Compound & Symmetry & Case & expt. & Theory & Remark & Result \\
\hline
wurtzite cadmium(II) telluride & #186 & - & CdTe (F-43m): highest zone-centre phonon 141 cm⁻¹ (Raman scattering) & LDA & without LO-TO splitting & highest zone-center phonon 152 cm⁻¹ \\
LiNbO2 & P63/mmc & +1.6% biaxial strain in the (11-20) plane & - & PBEsol+DMFT & - & calculated band gap 1.66 eV \\
NaYIn2I6 & R3 & - & - & r2SCAN+rVV10 & - & formation energy -1.36 eV per atom \\
Ni7Fe & #225 & - & - & r²SCAN & - & volume 10.7 Å³ per atom \\
WCu4Al3 & I4/mmm & - & - & HSE06 & without LO-TO splitting & highest zone-center phonon 360 cm⁻¹ \\
CuNi4AlP & P4/mmm & - & - & HISS & - & density of states within about 0.2 eV of the Fermi level 0.323 states/eV per atom \\
AlIn6N7 & #160 & - & - & HSE06 & - & calculated smallest direct gap 0.801 eV \\
LaNbSe4 & I41/a & - & - & r2SCAN+D3(BJ) & - & electron effective mass 1.49 electron masses \\
ordered Hf0.5Zr0.5O2 & #7 & -0.5% biaxial strain in the (001) plane & - & r²SCAN & - & calculated smallest direct gap 4.740 eV \\
Ni2In-type dicobalt germanide & - & - & - & r²SCAN & doubtful: a missing or small moment may come from starting with too little spin, or none & formation energy 0.11 eV per atom \\
insoluble anhydrite (anhydrous calcium sulfate) & - & -1.6% uniaxial strain along [100] & unstrained CaSO4 (anhydrite, Cmcm): refractive index 1.575 (at 589 nm, single value) & HSE06+BSE & - & binding energy of the lowest direct exciton 1.496 eV; energy of the lowest bright exciton 7.308 eV; refractive index at 589 nm with excitons 1.713 \\
ordered Mg0.25Cd0.25Zn0.5Te & #111 & - & - & GW (G0W0 from HSE06) & - & calculated smallest direct gap 2.577 eV \\
NbTaSi2C4 & P3m1 & -1.6% uniaxial strain along [11-20] & - & r²SCAN & without LO-TO splitting & highest zone-center phonon 726 cm⁻¹ \\
RhRuHf2 & #225 & - & - & TM & - & density of states within about 0.2 eV of the Fermi level 0.809 states/eV per atom; mean Fermi velocity 4.125 10⁵ m/s \\
ZnCuY & #63 & - & - & r²SCAN & - & phonon-limited resistivity at 300 K 24.4 μΩ cm \\
CdKSbCl6 & #149 & -1% biaxial strain in the (0001) plane & - & r²SCAN & - & lattice constant a 6.816 Å; lattice constant c 6.901 Å; density 2.907 g/cm³; mean distance to the nearest neighbour 2.697 Å; shortest distance from Cl to its first shell of neighbours 2.637 Å; longest distance from Cl to its first shell of neighbours 2.668 Å \\